Calculated properties

- monoclinic HfO2, -3% [001] uniaxial strain, lateral dimensions fixed: HSE06@PBE computed smallest direct gap 6.179 eV; vs expt.: unstrained HfO2 (monoclinic, P21/c): smallest direct gap 5.61 eV (powder, 300 K, diffuse reflectance)